Simulation summary

crystal	space group	case	lab value	theory	result
In2 O1 S5 Si2	Cm	-	-	PBEsol+D3(BJ)	hole eff. mass (directional harmonic avg.) 0.719 m_e
C4H3N3	Pc	P = 3 GPa	C4H3N3 (Pc) at ambient pressure: volume = 10.74 Å³/atom (158 K, diffraction)	PET-OMat-S+D3(BJ) (machine-learned potential)	volume 9.1 Å³/atom